| Crystal | Symmetry | System | Functional | Computed electronic band gap [eV] | measured |
|---|---|---|---|---|---|
| Br3ClCr4O4 | - | freestanding sheet | HSEsol | 3.0 | - |
| ordered Zr0.5Ti0.5O2 | Pmn2_1, orthorhombic | - | hybrid DFT (HSE06) | 5.0 | Zr0.5Ti0.5O2 (alloy, Pbcn): band gap 3.65 eV (diffuse reflectance at room temperature) |
| O3SZn4 | P-43m, cubic | - | DFT (LDA) | 0.3 | - |
| arsenic triselenide (As2Se3) | C2/m, monoclinic | freestanding sheet, 2 layers | PBE+D3(BJ) | 0.7 | bulk As2Se3 (amorphous): optical gap 1.8 eV (approximate) |
| intermetallic CoAg2Cu | P4mm, tetragonal | (110) facet, 7.7 Å film | DFT (PBE) | 0.0 | - |
| AsClCuGa | Cc, monoclinic | (010) facet, 3.9 Å film | DFT (PBE) | 2.2 | - |
| cubic perovskite yttrium orthoaluminate | - | - | HSE06@PBE | 4.7 | - |
| germanium monosulfide (GeS) | R3m, rhombohedral | - | DFT (r2SCAN) | 0.3 | GeS (Pnma): band gap 1.8 eV (300 K) |
| nickel (Ni) | - | slab model of the (111) surface, about 10 Å thick, with Fe for the outermost Ni | DFT (LDA) | 0.0 | - |
| α-quartz silica | P3_121, trigonal | (0001) facet, 10.9 Å film | HSE06@PBE | 5.6 | bulk SiO2 (quartz, P3121): band gap 9.0 eV (approximate) |
| hexagonal Rb3Sb | P63/mmc | (0001) surface, 5.6 Å film | HSE06@PBE | 0.8 | Rb3Sb (cubic, Li3Bi type, Fm-3m): band gap 1.0 eV (p-type) |
| wurtzite gallium arsenide | - | - | PBE+D3(BJ) | 0.4 | GaAs (F-43m): band gap 1.42 eV (300 K, bulk) |